{"formula": "monoclinic Ca2WO5", "sg": "C2, no. 5", "xc": "r²SCAN", "lattice constant a [Å]": 10.57, "lattice constant b [Å]": 4.235, "lattice constant c [Å]": 6.498, "density [g/cm³]": 4.752, "mean distance to the nearest neighbour [Å]": 1.959, "β of the conventional cell [°]": 124.3}
{"formula": "tetragonal PbTiO3", "case": "ε_[110] = +0.75%, uniaxial", "measured": "unstrained PbTiO3 (P4mm): density 7.9 g/cm³ (single crystal); unstrained PbTiO3 (tetragonal perovskite, P4mm): a = 3.902, c = 4.143 Å", "xc": "r²SCAN", "lattice constant a [Å]": 3.888, "density [g/cm³]": 7.771, "mean distance to the nearest neighbour [Å]": 1.999, "shortest distance from Pb to its first shell of neighbours [Å]": 2.504, "longest distance from Pb to its first shell of neighbours [Å]": 2.812, "mean transverse strain [%]": -0.680}
{"formula": "monoclinic Cu4Zr2Se3S3", "sg": "Cm, no. 8", "case": "biaxially strained by -1.5% in the (001) plane", "xc": "r²SCAN", "lattice constant a [Å]": 18.77, "lattice constant b [Å]": 3.754, "lattice constant c [Å]": 6.805, "density [g/cm³]": 5.374, "mean distance to the nearest neighbour [Å]": 2.334, "shortest distance from S to its first shell of neighbours [Å]": 2.248}
{"formula": "tetragonal RuSn2", "sg": "I4/mcm, no. 140", "case": "biaxially strained by +2% in the (110) plane", "measured": "unstrained RuSn2 (I4/mcm): a = 6.389, c = 5.693 Å (diffraction)", "xc": "r²SCAN", "lattice constant a [Å]": 6.398, "lattice constant c [Å]": 5.882, "density [g/cm³]": 9.343, "mean distance to the nearest neighbour [Å]": 2.798, "shortest distance from Sn to its first shell of neighbours [Å]": 2.782, "longest distance from Sn to its first shell of neighbours [Å]": 3.616}
{"formula": "tetragonal HfPtCu2", "sg": "P4/mmm, no. 123", "xc": "r²SCAN", "lattice constant a [Å]": 3.837, "lattice constant c [Å]": 4.086, "density [g/cm³]": 13.82, "mean distance to the nearest neighbour [Å]": 2.713}
{"formula": "trigonal ordered GaTe0.75Se0.25", "sg": "P3m1, no. 156", "xc": "HSE06+D3", "lattice constant a [Å]": 4.002, "lattice constant c [Å]": 16.95, "density [g/cm³]": 5.230, "mean distance to the nearest neighbour [Å]": 2.531, "shortest distance from Se to its first shell of neighbours [Å]": 2.536, "longest distance from Se to its first shell of neighbours [Å]": 2.536}
{"formula": "NiCu2", "sg": "P-62m", "xc": "r²SCAN", "lattice constant a [Å]": 6.875, "lattice constant c [Å]": 2.452, "density [g/cm³]": 9.219, "mean distance to the nearest neighbour [Å]": 2.416}
{"formula": "monoclinic Mg3Pd6Ag2Au", "sg": "C2/m, no. 12", "case": "biaxially strained by -0.8% in the (001) plane", "xc": "r²SCAN", "lattice constant a [Å]": 9.364, "lattice constant b [Å]": 5.797, "lattice constant c [Å]": 6.961, "density [g/cm³]": 9.934, "mean distance to the nearest neighbour [Å]": 2.751, "shortest distance from Ag to its first shell of neighbours [Å]": 2.751}
{"formula": "MgGa2Te4", "sg": "I-4", "xc": "GGA-PBEsol", "lattice constant a [Å]": 6.119, "lattice constant c [Å]": 11.75, "density [g/cm³]": 5.088, "mean distance to the nearest neighbour [Å]": 2.655, "mean distance from Te to its 3 nearest neighbours [Å]": 2.689}
{"formula": "trigonal GaAlSeS", "sg": "P3m1, no. 156", "case": "biaxially strained by -2% in the (0001) plane", "xc": "r2SCAN+D3(BJ)", "lattice constant a [Å]": 3.594, "lattice constant c [Å]": 8.031, "density [g/cm³]": 3.840, "mean distance to the nearest neighbour [Å]": 2.363, "shortest distance from Se to its first shell of neighbours [Å]": 2.419, "longest distance from Se to its first shell of neighbours [Å]": 2.419}
{"formula": "trigonal Hf2ZrS3Se3", "sg": "P3m1, no. 156", "case": "external pressure of 0.5 GPa", "xc": "HSE06+D3", "lattice constant a [Å]": 3.680, "lattice constant c [Å]": 18.24, "density [g/cm³]": 6.066, "mean distance to the nearest neighbour [Å]": 2.593, "shortest distance from Hf to its first shell of neighbours [Å]": 2.545, "longest distance from Hf to its first shell of neighbours [Å]": 2.646}
{"formula": "cinnabar (HgS)", "sg": "P3_221, no. 154", "measured": "a = 4.146, c = 9.497 Å (cinnabar)", "xc": "r²SCAN", "remark": "doubtful: two programs disagree under PBEsol", "lattice constant a [Å]": 4.272, "mean distance from the S site to its 4 nearest neighbours [Å]": 2.816}
{"formula": "cubic CaPdF6", "sg": "Fm-3m, no. 225", "case": "biaxially strained by +3% in the (111) plane", "measured": "unstrained CaPdF6 (LiSbF6 type, R-3): density 3.8 g/cm³ (direct density measurement)", "xc": "r²SCAN", "lattice constant a [Å]": 8.325, "density [g/cm³]": 3.011, "mean distance to the nearest neighbour [Å]": 1.953, "shortest distance from F to its first shell of neighbours [Å]": 1.910, "longest distance from F to its first shell of neighbours [Å]": 1.910, "strain normal to the (111) plane [%]": -4.708}
{"formula": "orthorhombic V3Ag2", "sg": "Fmmm, no. 69", "xc": "r²SCAN", "lattice constant a [Å]": 4.268, "lattice constant b [Å]": 4.271, "lattice constant c [Å]": 16.34, "density [g/cm³]": 8.220, "mean distance to the nearest neighbour [Å]": 2.626, "mean distance from Ag to its 13 nearest neighbours [Å]": 2.910}
{"formula": "monoclinic SrCaBi4O8", "sg": "Cm, no. 8", "case": "biaxially strained by +2.4% in the (100) plane", "xc": "r2SCAN+D3(BJ)", "lattice constant a [Å]": 18.96, "lattice constant b [Å]": 4.387, "lattice constant c [Å]": 6.104, "density [g/cm³]": 7.176, "mean distance to the nearest neighbour [Å]": 2.107, "shortest distance from O to its first shell of neighbours [Å]": 2.004}
{"formula": "4H-SnS2", "sg": "P6_3mc, no. 186", "measured": "a = 3.65, c = 11.8 Å (berndtite-4H); SnS2 (P-3m1): density 4.5 g/cm³ (288 to 298 K)", "xc": "r2SCAN+D3(BJ)", "lattice constant a [Å]": 3.658, "lattice constant c [Å]": 11.90, "density [g/cm³]": 4.402, "mean distance to the nearest neighbour [Å]": 2.569}
{"formula": "monoclinic AlInSi2S6", "sg": "Cm, no. 8", "case": "ε_[100] = -1.2%, uniaxial", "xc": "r2SCAN+D3(BJ)", "lattice constant a [Å]": 11.98, "lattice constant b [Å]": 3.468, "lattice constant c [Å]": 10.01, "density [g/cm³]": 3.118, "mean distance to the nearest neighbour [Å]": 2.212, "shortest distance from In to its first shell of neighbours [Å]": 2.648}
{"formula": "orthorhombic CaMg2Se3", "sg": "Immm, no. 71", "xc": "r²SCAN", "lattice constant a [Å]": 3.962, "lattice constant b [Å]": 5.699, "lattice constant c [Å]": 11.92, "density [g/cm³]": 4.018, "mean distance to the nearest neighbour [Å]": 2.746}
{"formula": "tetragonal Hf2Ti2BiSb", "sg": "I4mm, no. 107", "xc": "r²SCAN", "lattice constant a [Å]": 4.014, "lattice constant c [Å]": 15.46, "density [g/cm³]": 10.45, "mean distance to the nearest neighbour [Å]": 2.867, "mean distance from Bi to its 9 nearest neighbours [Å]": 2.926}
{"formula": "CaPt3P", "sg": "I4mm", "xc": "r²SCAN", "lattice constant a [Å]": 4.011, "lattice constant c [Å]": 10.82, "density [g/cm³]": 12.52, "mean distance to the nearest neighbour [Å]": 2.418}
{"formula": "orthorhombic Au3Ag", "sg": "Pmm2, no. 25", "xc": "GGA-PBEsol", "lattice constant a [Å]": 2.821, "lattice constant b [Å]": 4.774, "lattice constant c [Å]": 5.030, "density [g/cm³]": 17.13, "mean distance to the nearest neighbour [Å]": 2.821, "mean distance from Au to its 12 nearest neighbours [Å]": 2.884}
{"formula": "tetragonal Cu2CdSiSe4", "sg": "I-42m, no. 121", "xc": "HSE06", "lattice constant a [Å]": 5.749, "lattice constant c [Å]": 11.00, "density [g/cm³]": 5.330, "mean distance to the nearest neighbour [Å]": 2.379}
{"formula": "orthorhombic Si2CGe", "sg": "Pmn2_1, no. 31", "case": "ε_[010] = +2.4%, uniaxial", "xc": "r²SCAN", "lattice constant a [Å]": 3.318, "lattice constant b [Å]": 6.435, "lattice constant c [Å]": 5.591, "density [g/cm³]": 3.917, "mean distance to the nearest neighbour [Å]": 2.036, "shortest distance from Si to its first shell of neighbours [Å]": 1.931}
{"formula": "Sr3InO", "sg": "Pm-3m", "xc": "r²SCAN", "lattice constant a [Å]": 5.201, "density [g/cm³]": 4.646, "mean distance to the nearest neighbour [Å]": 2.816}
{"formula": "monoclinic YB", "sg": "P2_1/m, no. 11", "xc": "r²SCAN", "lattice constant a [Å]": 3.565, "lattice constant b [Å]": 3.192, "lattice constant c [Å]": 6.734, "density [g/cm³]": 4.481, "mean distance to the nearest neighbour [Å]": 2.159, "mean distance from Y to its 6 nearest neighbours [Å]": 2.692}
{"formula": "orthorhombic MgCdZn2O4", "sg": "Pmm2, no. 25", "xc": "r²SCAN", "lattice constant a [Å]": 3.297, "lattice constant b [Å]": 6.683, "lattice constant c [Å]": 4.634, "density [g/cm³]": 5.390, "mean distance to the nearest neighbour [Å]": 1.993}
{"formula": "LuBrI2", "sg": "P21/m", "case": "+0.75% biaxial strain in the (010) plane", "xc": "r2SCAN+D3(BJ)", "lattice constant a [Å]": 8.266, "lattice constant b [Å]": 3.910, "lattice constant c [Å]": 9.884, "density [g/cm³]": 5.657, "mean distance to the nearest neighbour [Å]": 2.935, "shortest distance from I to its first shell of neighbours [Å]": 2.994}
{"formula": "rhombohedral CsAcSeTe", "sg": "R3m, no. 160", "case": "ε_[0001] = -0.8%, uniaxial", "xc": "HSE06", "lattice constant a [Å]": 4.761, "lattice constant c [Å]": 25.86, "density [g/cm³]": 5.560, "mean distance to the nearest neighbour [Å]": 3.348, "shortest distance from Te to its first shell of neighbours [Å]": 3.336, "longest distance from Te to its first shell of neighbours [Å]": 3.336}
{"formula": "tetragonal BaCrNiAs2", "sg": "I-4m2, no. 119", "case": "external pressure of 8 GPa", "xc": "r²SCAN", "remark": "doubtful", "lattice constant a [Å]": 3.878, "lattice constant c [Å]": 12.71, "density [g/cm³]": 6.917, "mean distance to the nearest neighbour [Å]": 2.555, "shortest distance from Ni to its first shell of neighbours [Å]": 2.373, "longest distance from Ni to its first shell of neighbours [Å]": 2.373}
{"formula": "orthorhombic perovskite ScAlO3", "measured": "a = 5.231, b = 7.2, c = 4.936 Å (293 K, diffraction, on the paper's own axes), density 4.28 g/cm³ (perovskite)", "xc": "HSE06", "lattice constant a [Å]": 5.212, "lattice constant b [Å]": 7.209, "lattice constant c [Å]": 4.923, "density [g/cm³]": 4.306, "mean distance to the nearest neighbour [Å]": 1.923, "mean distance from Al to its 6 nearest neighbours [Å]": 1.899}
{"formula": "tetragonal YNbO4", "case": "ε_[001] = -0.75%, uniaxial", "measured": "unstrained YNbO4 (fergusonite, tetragonal, I41/a): density 5.7 g/cm³ (natural mineral); unstrained YNbO4 (fergusonite-(Y), scheelite type, I41/a): a = 5.16, c = 10.89 Å", "xc": "r²SCAN", "lattice constant a [Å]": 5.205, "lattice constant c [Å]": 10.90, "density [g/cm³]": 5.529, "mean distance to the nearest neighbour [Å]": 1.951, "shortest distance from O to its first shell of neighbours [Å]": 1.874, "longest distance from O to its first shell of neighbours [Å]": 1.874}
{"formula": "rhombohedral Rb3NbSeTe3", "sg": "R3m, no. 160", "case": "biaxially strained by +1.2% in the (0001) plane", "xc": "r²SCAN", "lattice constant a [Å]": 12.77, "lattice constant c [Å]": 7.276, "density [g/cm³]": 3.934, "mean distance to the nearest neighbour [Å]": 2.862, "shortest distance from Se to its first shell of neighbours [Å]": 2.370, "longest distance from Se to its first shell of neighbours [Å]": 2.370}